Simulation summary

MS2 run on orthorhombic Tl2Cu2SnS4 (Ibam, orthorhombic) finished: a = 5.212 Å, lattice parameter b = 11.441 Å, c = 13.620 Å; vs experimental value: a = 5.379, b = 11.268, c = 13.413 Å (175 K, diffraction, on the paper's own axes)
LDA run on CsCl-type CsAu (Pm-3m) finished: a = 4.046 Å; vs experimental value: a = 4.262 Å (CsCl type)
r²SCAN run on monoclinic gallium(III) sulfide (Cc, monoclinic) finished: a = 11.254 Å, lattice parameter b = 6.459 Å, c = 7.059 Å, β angle = 121.07 degrees; vs experimental value: a = 11.127, b = 6.412, c = 7.038 Å (monoclinic alpha'-Ga2S3, 300 K, powder XRD, on the paper's own axes)
r2SCAN-L run on B1 potassium bromide finished: a = 6.564 Å; vs experimental value: a = 6.599 Å (rock salt)
revPBE+D3 run on Tl4Ta2S11 (P-1) (remark: D3 may have made this false; it relaxed far from the starting structure) finished: a = 8.561 Å, lattice parameter b = 8.739 Å, c = 13.531 Å, α = 69.66 degrees, β angle = 87.55 degrees, unit-cell parameter γ = 85.06 degrees
HSE06 run on CdI2-type magnesium iodide finished: a = 4.178 Å, c = 7.683 Å; vs experimental value: a = 4.14 Å (CdI2 type)
r2SCANh run on Heusler Co2VGa finished: a = 5.725 Å; vs experimental value: a = 5.779 Å (Heusler)
BEEF-vdW run on tetragonal lithium tetraborate (I41cd, tetragonal) finished: a = 9.572 Å, c = 10.869 Å; vs experimental value: a = 9.479, c = 10.29 Å (tetragonal, single crystal)